[DD-RSH-CAM] SiH8 (space group I-4m2), at 2 GPa: theoretical smallest direct gap = 10.50 eV
[LDA] Br3F (space group #36): theoretical smallest direct gap = 1.661 eV
[HSE06] B-V2O5: theoretical smallest direct gap = 2.720 eV [experimental value: V2O5 (Pmmn): smallest direct gap 2.3 eV (powder, diffuse reflectance)]
[LDA+U] Cu2SiSe3 (space group #9), under biaxial strain of -2.4% in the (010) plane: theoretical smallest direct gap = 0.722 eV